At the PBE0 level, NaLiSO (P3m1) (at 20 GPa) shows a calculated smallest valence-to-conduction band gap at the same k-point of 0.761 eV.
According to HSE, TaVO5 (Pmm2) has a calculated smallest valence-to-conduction band gap at the same k-point of 2.564 eV.
At the GW (G0W0 from PBE) level, rock-salt ZnO (Fm-3m) ([110] axis strained uniaxially by +2%) shows a calculated smallest valence-to-conduction band gap at the same k-point of 3.236 eV. In the lab, unstrained ZnO (hexagonal, P63mc) shows a band gap of 3.3 eV.
According to GGA-PBEsol, NiSi3P4 (I-42m) (under biaxial strain of +1.5% in the (110) plane, other dimensions fixed) has a calculated smallest valence-to-conduction band gap at the same k-point of 0.391 eV.
At the r2SCAN+rVV10 level, GeS (Fm-3m) (at the lattice parameters of GeSe) shows a calculated smallest valence-to-conduction band gap at the same k-point of 0.312 eV. Experimentally, unstrained GeS (Pnma) has a smallest direct gap of 1.6 eV (single crystal, room-temperature absorption).
At the GGA-PBE level, Sb4PO4Cl (C2/m) (remark: doubtful: the gap is so narrow that the bands may be crossed or inverted) shows a calculated smallest valence-to-conduction band gap at the same k-point of 0.130 eV.
According to PBE0@PBE, rock-salt NaBr ([001] axis strained uniaxially by +3%) has a calculated smallest valence-to-conduction band gap at the same k-point of 5.889 eV. As measured, unstrained NaBr (Fm-3m) has a band gap of 7.7 eV (single crystal).
At the GGA-PBEsol level, CdSnO3 (C2/m) (under biaxial strain of +2% in the (010) plane) shows a calculated smallest valence-to-conduction band gap at the same k-point of 0.319 eV. As measured, unstrained CdSnO3 (Pnma) has a band gap of 3.0 eV (powder).
At the HSE06@PBE level, a sheet of W2MoS3Se3 (in-plane uniaxial ε = +2.4%, ⊥ shortest lattice translation, other dimensions kept constant) shows a calculated smallest valence-to-conduction band gap at the same k-point of 2.191 eV.
According to HSE, Cu2O (Pn-3m) has a calculated smallest valence-to-conduction band gap at the same k-point of 1.956 eV. As measured, it has a band gap of 2.17 eV (cuprite).
According to r²SCAN, MgCdZn2O4 (Pm) (+1.5% shear strain between [100] and [010]) has a calculated smallest valence-to-conduction band gap at the same k-point of 1.193 eV.
According to GGA-PBE, bromellite (BeO) has a calculated smallest valence-to-conduction band gap at the same k-point of 7.469 eV. When it is measured, the band gap is 10.6 eV.
At the GGA-PBE level, ordered Al0.75Ga0.25As (R3m) shows a calculated smallest valence-to-conduction band gap at the same k-point of 1.051 eV. Experiment gives Al0.75Ga0.25As (alloy, F-43m) a smallest direct gap of 2.42 eV (300 K, Schottky barrier photoresponse).
According to B3PW91, GaP has a calculated smallest valence-to-conduction band gap at the same k-point of 2.722 eV. In the lab, it shows a smallest direct gap of 2.88 eV (0 K, optical absorption).
At the GGA-PBEsol level, HInO2 (Pa-3) shows a calculated smallest valence-to-conduction band gap at the same k-point of 1.699 eV. In experiments on HInO2 (Pmn21), the optical gap is 3.7 eV (at an unstated temperature, by diffuse reflectance, on a powder).
According to LDA, a sheet of PbS has a calculated smallest valence-to-conduction band gap at the same k-point of 1.506 eV.
At the HSEsol level, Ba3HfTi2O9 (P4mm) (-3.6% biaxial strain in the (001) plane) shows a calculated smallest valence-to-conduction band gap at the same k-point of 3.829 eV.
At the PBE0@PBE level, ordered InP0.5As0.5 (P3m1) shows a calculated smallest valence-to-conduction band gap at the same k-point of 1.379 eV.
According to HSE06@PBE, Li2TeO3 (C2/c) (under biaxial strain of -3.6% in the (001) plane, other dimensions fixed) has a calculated smallest valence-to-conduction band gap at the same k-point of 4.519 eV.
At the LDA level, Al5GaN6 (P4/mmm) (at the lattice parameters of Al5InN6) shows a calculated smallest valence-to-conduction band gap at the same k-point of 2.606 eV.
At the GW (G0W0 from PBEsol) level, GaAlPSb (Pmm2) (remark: doubtful: the step to a band edge, which was taken from another method's bands, may not hold here) shows a calculated smallest valence-to-conduction band gap at the same k-point of 0.884 eV.
According to GW (G0W0 from PBE), Sr2HfSnO6 (Fm-3m) has a calculated smallest valence-to-conduction band gap at the same k-point of 5.317 eV.
At the PBEsol+U level, Cd2TiGeO6 (R3) (at the lattice parameters of Mg2TiGeO6) shows a calculated smallest valence-to-conduction band gap at the same k-point of 3.093 eV.
At the LDA level, rutile SnO2 (P42/mnm) (-1.6% biaxial strain in the (001) plane) shows a calculated smallest valence-to-conduction band gap at the same k-point of 1.008 eV. In experiments on unstrained SnO2 (P42/mnm), the band gap is 3.5 eV (approximate).
At the GW (G0W0 from PBE) level, cubic AgTaO3 shows a calculated smallest valence-to-conduction band gap at the same k-point of 3.640 eV.
According to GLLB-SC, beta-tridymite SiO2 (P63/mmc) (-3% uniaxial strain along [1-100]) has a calculated smallest valence-to-conduction band gap at the same k-point of 9.975 eV. In the lab, unstrained SiO2 (P42/mnm) shows an optical gap of 8.75 eV (single crystal, 290 K, optical absorption threshold).
According to optB88-vdW, KAlMo2O8 (P-3m1) (at 3 GPa) has a calculated smallest valence-to-conduction band gap at the same k-point of 3.686 eV.
According to HSE06@PBE, ZnAl2Se2Te2 (C2) has a calculated smallest valence-to-conduction band gap at the same k-point of 2.208 eV.
At the r2SCAN0 level, SrCdPF (P4/nmm) shows a calculated smallest valence-to-conduction band gap at the same k-point of 2.974 eV.
According to HSE06@PBE, HfGeO4 (P-4m2) (at the lattice parameters of HfZrO4) has a calculated smallest valence-to-conduction band gap at the same k-point of 1.212 eV.
At the HSE06@PBE level, LaSi2TaO8 (I-4) shows a calculated smallest valence-to-conduction band gap at the same k-point of 5.101 eV.
At the RPBE level, ZrC (P63mc) (at the lattice parameters of SnC) shows a calculated smallest valence-to-conduction band gap at the same k-point of 0.889 eV.